First-principles data

We ran HSE06 on monoclinic As₂Ga₂Se₃Te₃ [P2/m] (-1% uniaxial deformation along [010]) and found that its calculated band-gap energy is 0.00 eV.
We ran optB86b-vdW on monoclinic GeMnTe₄ [C2/m] and found that its total magnetic moment per atom is 0.39 μ_B/atom.
When monoclinic MoSeTe [Cm] is calculated with PBEsol (remark: doubtful: it includes the strain energy of another functional's geometry), the formation enthalpy is -0.46 eV/atom.
We ran SevenNet-l3i5 (machine-learned potential) on PdAl6 [P4/mmm] and found that its V/N is 17.0 Å³ per atom.
When FeCoPt2Ni4 [P-4m2] is calculated with PBEsol, the formation enthalpy is -0.11 eV/atom.
We ran r2SCAN on orthorhombic-I O₂Zr [Pbca] (biaxially strained by -1.6% in the (001) plane) and found that its lattice parameter a is 5.020 angstrom, its b lattice parameter is 9.937 angstrom, its c lattice constant is 5.333 angstrom, its density is 6.153 g/cc, its average nearest-neighbor distance ⟨dNN⟩ is 2.072 angstrom and its shortest center-to-vertex distance in the O coordination polyhedron is 2.037 angstrom. Measurements on O2Zr (Pbca) find a = 10.086, b = 5.261, c = 5.091 Å (powder, time-of-flight neutron diffraction, on the paper's own axes). Measurements on unstrained O2Zr (phase not stated) find a density of 5.68 g/cm³ (powder, 298 K).
We ran B3PW91 on alpha-MoNiO₄ ((100) in-plane biaxial strain of +2.4%, no out-of-plane cell relaxation) and found that its maximum site-projected spin moment is 1.717 Bohr magnetons. Measurements on unstrained MoNiO4 (C2/m) find an ordered moment of 1.62 μB (for Ni, 1.5 K, neutron powder diffraction).
We ran r2SCAN on monoclinic In₆Ni₂PdSn [Pm] and found that its Sn-site bond length averaged over the 11 nearest neighbours is 3.110 angstrom.
We ran r2SCAN on tetragonal Co₄MoNb₅ [P4/mmm] (biaxially strained by -1% in the (001) plane) and found that its lattice parameter a is 3.164 angstrom, its c lattice constant is 14.37 angstrom, its density is 9.189 g/cc, its average nearest-neighbor distance ⟨dNN⟩ is 2.647 angstrom, its shortest center-to-vertex distance in the Nb coordination polyhedron is 2.614 angstrom and its longest Nb–X distance (X = first-shell neighbor) is 3.164 angstrom.
When trigonal Hg₅Se₄Te [P3m1] (under uniaxial strain of -1.5% in the [0001] direction, other dimensions fixed) is calculated with r2SCAN, the strain energy per atom is 1.776 meV per atom and the uniaxial stress (+ tensile, − compressive) is -1.200 GPa.
We ran LDA on triclinic C₄₀H₆₀N₂O₆ [P1̄] (P = 1 GPa) and found that its calculated band-gap energy is 1.19 eV. Measurements on C40H60N2O6 (P-1) find an optical gap of 1.91 eV (film, optical absorption).
When triclinic C₆H₁₀Cl₄N₄Pt [P1̄] (P = 1.5 GPa) is calculated with HSE06+D3, the lattice parameter a is 6.900 angstrom, the b lattice parameter is 6.875 angstrom, the c lattice constant is 7.101 angstrom, the density is 2.714 g/cc, the average nearest-neighbor distance ⟨dNN⟩ is 1.270 angstrom and the shortest center-to-vertex distance in the Cl coordination polyhedron is 2.060 angstrom. In experiments on C6H10Cl4N4Pt (P-1), a = 7.022 Å (293 K, powder X-ray diffraction, on the paper's own axes).
When orthorhombic EuGa₂Mg₅ [Immm] is calculated with PBEsol, the formation enthalpy is -0.23 eV/atom.
When NbW2Ge2Si4 [Fmm2] (-2.25% uniaxial strain along [010]) is calculated with PBEsol, the D(E) averaged from about 0.2 eV below to about 0.2 eV above EF is 0.284 states/eV per atom, the strain energy per atom is 10.12 meV per atom and the uniaxial stress (+ tensile, − compressive) is -10.46 GPa.
When orthorhombic CS₂ [Pnma] is calculated with r2SCAN+rVV10 (remark: doubtful), the electron band mass is 1.62 m₀.
We ran HSE06+D3 on triclinic F₂O₂Pd [P1̄] and found that its calculated Eg^dir is 2.368 eV.
When monoclinic BaHfO₈Sb₂ [C2/m] is calculated with HSE06, the calculated Eg^dir is 4.398 eV.
We ran r2SCAN on tetragonal Co₃NiSi₄Ta₂ [P4̄m2] (lattice parameters set to Hf₂Co₃NiSi₄ values) (remark: doubtful: the cell isn't fully relaxed) and found that its D(E) averaged from about 0.2 eV below to about 0.2 eV above EF is 0.530 states/eV per atom, its degree of spin polarisation around EF is 13.35 %, its maximum site-projected spin moment is 0.890 Bohr magnetons and its orbital moment m_orb of the most strongly magnetic element is 0.018 Bohr magnetons.
We ran HSE06 on monoclinic HgMg₂Se₂Te [Cm] and found that its density is 5.019 g/cc, its average nearest-neighbor distance ⟨dNN⟩ is 2.625 angstrom, its lattice parameter a is 14.47 angstrom, its b lattice parameter is 4.386 angstrom, its c lattice constant is 6.155 angstrom and its β angle of the conventional unit cell is 115.0 deg.
We ran revPBE0 on GeGaBiSe [P3m1] (on the lattice of GeGaSbSe) and found that its calculated band-gap energy is 0.94 eV.
We ran LDA on tetragonal Mn₃PdTi₄ [P4/mmm] and found that its D(E) averaged from about 0.2 eV below to about 0.2 eV above EF is 0.762 states/eV per atom, its degree of spin polarisation around EF is -19.86 % and its maximum site-projected spin moment is 0.304 Bohr magnetons.
When Mg6Pd8ZnCd [Cmmm] is calculated with r2SCAN, the formation enthalpy is -0.68 eV/atom.
When trigonal Fe₃PdPt₂ [P3m1] is calculated with SevenNet-l3i5 (machine-learned potential) (remark: without LO-TO splitting), the highest phonon wavenumber at q = 0 (without LO–TO splitting) is 286 cm⁻¹.
When rhombohedral GePb₄Te₅ [R3̄m] is calculated with HSE06, the calculated Eg^dir is 1.022 eV.